Computed values

| Crystal | Space group | Case | Theory | Remark | Result | expt. |
|---|---|---|---|---|---|---|
| bcc Mo | - | biaxially strained by -0.8% in the (111) plane | PBEsol | - | bulk resistivity × MFP, basal plane 5.758 10⁻¹⁶ Ω m²; ρ_0λ along c 5.825 10⁻¹⁶ Ω m²; ΔE vs. the undeformed cell 2.807 meV/atom; average of the two in-plane principal stresses (tension taken as positive) -3.450 GPa | - |
| InAl2AsP2 | P3m1 | - | PBEsol | - | average volume per atom 23 Å³ per atom | - |
| Cu2Ag4Ni | I4/mmm | - | HSE06 | - | calculated energy band gap 0.0 eV | - |
| Mg4PbTe2SSe2 | Cm | - | PET-OMAD-S (machine-learned potential) | - | isotropic aggregate V_S 2.423 km/s; Debye temperature Θ_D from the average sound velocity 280.0 K | - |
| ordered Ga0.4Al0.6N | Imm2 | - | PBEsol+D3 | - | calculated energy band gap 3.1 eV | Ga0.4Al0.6N (alloy, P63mc): band gap = 5.0 eV (film, 10 K, band-edge photoluminescence peak) |
| MgHfIrZn | F-43m | - | PBEsol | - | elastic tensor component C44 83.53 GPa; intraband plasma frequency ω_p (isotropic average) 4.734 eV; ρ_0λ averaged over transport directions 11.22 10⁻¹⁶ Ω m²; isotropic Poisson ratio (VRH) 0.341; polycrystalline P-wave velocity 4.263 km/s; isotropic aggregate V_S 2.094 km/s | - |
| Zr6Al2GaC3 | C2/m | -3% biaxial strain in the (001) plane | r²SCAN | - | lattice constant a 5.580 Å; lattice parameter b 9.663 Å; lattice parameter c 7.559 Å; ρ 5.943 g/cm3; average nearest-neighbor distance 2.451 Å; shortest Zr–neighbor distance in the first coordination shell 2.266 Å | - |
| AlGaMn | P4_2/mmc | - | PBEsol | - | wavenumber of the lowest-lying optical phonon at the Brillouin zone centre (negative if imaginary) 109.4 cm-1 | - |
| CdBeSSe | P-4m2 | - | r²SCAN | - | ε(0) 9 | - |
| Al2AgBa | R-3m | - | PET-OMat-S (machine-learned potential) | - | formation enthalpy -0.2 eV per atom | - |
| ordered In0.8Al0.2P0.8As0.2 | Imm2 | biaxially strained by +3% in the (010) plane | HSE06 | without LO-TO splitting | top zone-centre optical mode 385 cm-1 | - |
| TlRb2CsCl4 | I4/mmm | - | PET-OMat-S+D3(BJ) (machine-learned potential) | doubtful: the cell and its end members may not have kept one structure | alloy formation enthalpy from the I4/mmm parent compounds Rb3TlCl4 and Cs3TlCl4 4.777 meV/atom | - |
| ordered Sc0.5Al0.5N | R-3m | uniaxially strained by -2.4% along [11-20] | r²SCAN | - | ΔE vs. the undeformed cell 7.858 meV/atom; uniaxial stress σ (positive in tension) -10.68 GPa | - |
| BiSeBr | P6_3mc | biaxially strained by +0.75% in the (0001) plane | HSE06+D3 | - | average volume per atom 33 Å³ per atom | - |
| scheelite-type MoBaO4 | - | uniaxially strained by +2.4% along [100] | r²SCAN | - | lattice parameter c 12.68 Å; ρ 4.882 g/cm3; average nearest-neighbor distance 1.933 Å; shortest Ba–neighbor distance in the first coordination shell 2.732 Å; first-shell Ba bond distance (max.) 2.812 Å; average transverse strain -0.911 % | unstrained MoBaO4 (scheelite, I41/a): density = 4.87 g/cm³ (X-ray density, X-ray diffraction); unstrained MoBaO4 (tetragonal, I41/a): a = 5.572, c = 12.8 Å (ball-milled 5 h at 500 rpm, 24 nm crystallites, powder XRD) |
| IrTlTe2 | P-3m1 | - | r²SCAN | - | formation enthalpy -0.3 eV per atom | - |
| BaCa2SrNb2O9 | P-3m1 | - | r²SCAN+D3(BJ) | - | average high-frequency dielectric constant 3.710; n_avg (long-wavelength limit, mean over directions) 1.926; extraordinary minus ordinary refractive index -0.171 | - |
| Al3Hf6C2N | C2/m | - | PET-OMat-S (machine-learned potential) | - | formation enthalpy -0.8 eV per atom | - |
| MgPb3GeTe5 | R3m | - | PET-OMat-S (machine-learned potential) | without LO-TO splitting | top zone-centre optical mode 209 cm-1 | - |
| CuRu2NbHf2 | P4mm | - | PBEsol | - | bulk modulus 199 GPa | - |
| YScN2 | Pmmn | - | PET-OMAD-S (machine-learned potential) | - | average volume per atom 13 Å³ per atom | - |
| MoHfSe4 | C2/m | - | HISS | - | largest local spin magnetic moment μ_spin 2.020 Bohr magnetons | - |
| HfAgGa | P-6m2 | - | mBEEF | - | formation enthalpy -0.3 eV per atom | - |
| ordered Cs2Te0.5Se0.5 | P4/mmm | - | HISS+SOC | - | average volume per atom 54 Å³ per atom | - |